Calculated properties

- Ag2PdP2O7 in C2/c: r²SCAN+rVV10 volume 13.2 Å³/atom [experiment: volume = 13.71 Å³/atom (293 K, diffraction)]
- Gd3Ni7B2 in P63/mmc, (10-10) surface: DFT (r2SCAN) surface energy 1.65 J/m2
- triclinic KC3O5N4H in P-1: DFT (r2SCAN) bulk modulus K 18 GPa
- tetragonal Sr2NbO4 in I4/mmm: DFT (r2SCAN) magnetic moment 0.00 μB per atom
- trigonal LaNiIrO6 in P312: DFT (r2SCAN) volume 12.7 Å³/atom
- cubic NaLi2Bi(331) in Fm-3m: DFT (r2SCAN) surface energy 0.49 J/m2
- trigonal Sc3ZnGa2(01-14) in P-3m1: DFT (r2SCAN) workfunction 3.98 eV
- tetragonal AgGa2AsSe2 in I-4m2: hybrid DFT (HSE06) computed VBM–CBM gap 0.92 eV
- monoclinic SrInAl in C2/m: DFT (r2SCAN) computed VBM–CBM gap 0.00 eV
- tetragonal LaBi2O4Br in P4/mmm: DFT (r2SCAN) density 7.83 g/cm^3, energy relative to the most stable decomposition products -48 meV/atom, cohesive energy (E_coh) 4.77 eV atom⁻¹
- orthorhombic ZnSiN2 in Pna21: hybrid DFT (HSE06) formation energy from the elements -0.88 eV atom⁻¹
- orthorhombic silicon diarsenide: r²SCAN+rVV10 volume 23.3 Å³/atom [experiment: SiAs2 (Pa-3): volume = 18.21 Å³/atom (diffraction)]
- GaSiO3 in P-31m: AFQMC on cohesion (with the RPA's size correction) E_coh (AFQMC) 5.52 eV atom⁻¹, ratio of the correlation contribution to the total cohesive energy 35 %
- hexagonal dipalladium silicide: DFT (r2SCAN) volume 14.1 Å³/atom [experiment: volume = 13.94 Å³/atom (diffraction)]
- bixbyite indium sesquioxide in Ia-3: G0W0 from r²SCAN minimum over k of Ec(k) − Ev(k) in r2SCAN-based G0W0 2.85 eV, Eg,dir − Eg (G0W0 on r2SCAN) 0.00 eV [experiment: band gap = 2.8 eV (cubic)]
- aluminium nitride: the RPA on the bulk modulus (on r²SCAN's orbitals) B0 (RPA) 206 GPa [experiment: bulk modulus = 201 GPa (ceramic, hot pressed, 1% porosity)]
- hexagonal Ca2ZnGe3(10-14) in P63/mmc: DFT (r2SCAN) workfunction 3.89 eV
- As2Cl4 in P-1: rev-vdW-DF2 volume 28.5 Å³/atom
- monoclinic MnFe3Ga in P21/m: DFT (r2SCAN) shear modulus μ 57 GPa, E-modulus 149 GPa
- orthorhombic calcium dichloride in Pnnm: the RPA on formation and cohesion (on r²SCAN's orbitals) formation energy in the random phase approximation -2.73 eV atom⁻¹, cohesive energy in the random-phase approximation 4.02 eV atom⁻¹ [experiment: formation enthalpy = -795.8 kJ/mol (hydrophilite, 298.15 K), cohesive energy = 290.7 kcal/mol]
- Ta4MoFe in P4/mmm: DFT (r2SCAN) (remark: the magnetic order is undecided) magnetic moment 0.00 μB per atom
- hexagonal Nb4VS8(0001) in P63/mmc: r²SCAN+rVV10 workfunction 4.34 eV
- hexagonal Y3NiGaS7 in P63: DFT (r2SCAN) largest site-resolved magnetic moment 1.37 μB, magnetization 0.00 T, energy by which FM order is favored over the best competing order -32 meV per magnetic atom
- monoclinic HfGe2O6 in C2/c: DFT (r2SCAN) density 5.52 g/cm^3, energy relative to the most stable decomposition products 72 meV/atom, cohesive energy (E_coh) 5.87 eV atom⁻¹
- orthorhombic NbAu in Pmmn: DFT (r2SCAN) volume 17.7 Å³/atom
- tetragonal Cr3PdN in P-4m2: DFT (r2SCAN) bulk modulus K 148 GPa
- tetragonal Fe6CoSi in P4/mmm: r²SCAN with spin-orbit coupling, self-consistent self-consistent r2SCAN magnetocrystalline anisotropy constant K 0.29 MJ/m³, E_MCA per magnetic atom (self-consistent r2SCAN+SOC) 0.024 meV
- hexagonal Ba4Nb2O9 in P63/m: DFT (r2SCAN) density 5.49 g/cm^3, energy relative to the most stable decomposition products -5 meV/atom, cohesive energy (E_coh) 6.25 eV atom⁻¹
- orthorhombic Cu2CdSiTeS3 in Pmn21: hybrid DFT (HSE06) computed VBM–CBM gap 1.59 eV
- DyV2Ga4 in I4/mmm: PBEsol+DMFT at 600 K with a fixed double counting, paramagnetic (remark: 4f levels left out; 4f moments left out) DMFT spectral gap in the paramagnetic state 0.0 eV, m*/m_band (DMFT) 1.42, DMFT Sommerfeld coefficient per mole of formula units 13.6 mJ/(mol K²), highest DMFT-calculated instantaneous local moment along the quantization axis 1.98 μB, maximum persistent local magnetic moment along one axis in the paramagnetic state (DMFT) 0.45 μB
- rhombohedral Mg3IrO6 in R3: DFT (r2SCAN) formation energy from the elements -2.07 eV atom⁻¹
- trigonal Si3Te2S in P-3m1: r²SCAN+rVV10 magnetic moment 0.00 μB per atom